First-principles data

Crystal & Space group & expt. & Functional & Remark & Result \\
\hline
Al$_{4}$Ga$_{7}$As$_{11}$ & P3m1 & - & HSE06 hybrid DFT & - & calculated E$_{g}$^dir 1.61 eV \\
Ti$_{2}$Cu$_{3}$TlTe$_{5}$ & Cmcm & - & r2SCAN meta-GGA & - & average volume per atom 24.5 A^3/atom \\
CsCl-type SrO & - & - & the RPA on two polymorphs & - & RPA correction to the energy relative to the starting structure 0.0 meV per atom; energy with respect to the starting phase in the random-phase approximation 0.0 meV per atom \\
Ba3Nb2Re2O12 & Pn-3m & - & HSE06 hybrid DFT & with spin-orbit coupling & energy above the convex hull of competing phases 51 meV per atom \\
Bi$_{2}$AlO$_{5}$ & C2/c, monoclinic & - & r2SCAN+rVV10 & - & calculated VBM–CBM gap 1.71 eV \\
C$_{2}$N$_{2}$Cl$_{2}$ & R$\bar{3}$m & C2N2Cl2 (Pmmn): volume = 21.63 Å³/atom (diffraction) & HSE06+D3 & - & average volume per atom 20.4 A^3/atom \\
Ti2MoCr & Pmma & - & r2SCAN meta-GGA & - & crystal density 6.53 g/cm3; energy above the convex hull of competing phases 51 meV per atom; cohesive energy of the solid 4.64 eV atom⁻¹; DOS at E$_{F}$ 0.96 per eV per atom \\
Mo$_{9}$Ge & P$\bar{1}$ & - & r2SCAN meta-GGA & - & average volume per atom 15.5 A^3/atom \\
Cu$_{5}$O$_{4}$ & P$\bar{1}$ & - & HSE06 hybrid DFT & - & calculated E$_{g}$^dir 2.23 eV; crystal density 6.36 g/cm3; energy above the convex hull of competing phases 70 meV per atom \\
Ag$_{5}$S$_{3}$ & P2$_{1}$/c & - & r2SCAN+rVV10 & - & average volume per atom 19.3 A^3/atom \\
Ni$_{10}$Co$_{13}$B$_{6}$ & Fm$\bar{3}$m & - & DFT (PBEsol) & - & average volume per atom 9.4 A^3/atom \\
AuCu$_{8}$Ni$_{3}$Mn$_{4}$ & P4/mmm & - & r2SCAN meta-GGA & - & formation energy per atom -0.08 eV atom⁻¹ \\